At the r²SCAN, from the Fermi surface level, CaPtSn (space group Pnma, no. 62) shows a mean plasma frequency of 3.87 eV.
According to r²SCAN, of the electrons alone, at long wavelengths, ordered CsGeBr1.5Cl1.5 (space group P3m1, no. 156) has a refractive index of 1.815 and a birefringence of 0.050.
According to r²SCAN+rVV10, ordered CuTe0.75Se0.25 (space group Pmm2, no. 25) has a least plasma energy over polarisations of 3.43 eV, a share of sunlight that a flat surface absorbs of 40 %, a plasmonic quality −ε1/ε2 at 633 nm of 1.81 and a reflectance at 633 nm of 74 %.
When BiTeI (P3m1) is measured, the formation enthalpy is -82.58 kJ/mol, or -0.2853 eV/atom (298 K, EMF data of Aliev and Babanly 2008). According to r²SCAN+D4, BiTeI (space group C2/m) has a formation energy of -0.38 eV per atom.
According to r²SCAN+rVV10, RbNaAsH (space group P3m1) has a volume of 25.9 Å³ per atom.
At the r²SCAN+rVV10 level, K2Al2As2O7 (space group P3, no. 143) shows a formation energy of -2.31 eV per atom.
According to a symmetry test for piezoelectricity, TlPbI3 (space group Cmcm, no. 63) has a largest harvesting figure e31,f²/ε of 0.0 GPa, a hydrostatic piezoelectric coefficient of 0.0 pC/N, a largest piezoelectric shear coefficient of 0.0 pC/N and a largest coupling of a shear thickness vibration of 0.0 %.
At the GGA-PBEsol level, KBH4 (space group F-43m, no. 216) shows a magnetic moment of 0.00 μB per atom.
At the r²SCAN+rVV10 level, CdSnF4 (space group Aem2, no. 39) shows a volume of 14.7 Å³ per atom.
According to GGA-PBEsol, LaIrAs (space group I41md, no. 109) has a coherence length without defects of 58 nm, a product of λ and the phonons' mean square energy of 114 meV², a spread of the superconducting gap over the Fermi surface of 39 %, a London penetration depth without defects of 91 nm and a logarithmic mean energy of the phonons that couple of 8.7 meV.
At the PBE with spin-orbit coupling level, SbC2H2I3 (space group R-3m, no. 166) shows an inversion energy by PBE (negative if inverted) of -1.02 eV.
According to r²SCAN+rVV10, Sr3Mg2Au2Te2 (space group R-3m, no. 166) has a volume of 30.8 Å³ per atom.